Computed values

crystal, theory, bulk modulus [GPa], expt.
L10 NbIr, rev-vdW-DF2, 271, bulk modulus 301 GPa (CuAu type)
spherocobaltite (CoCO3), "PBEsol, Reuss's bound, as under hydrostatic pressure", 123, "bulk modulus 125 GPa (calcite structure, powder, 300 K, high-pressure energy-dispersive XRD)"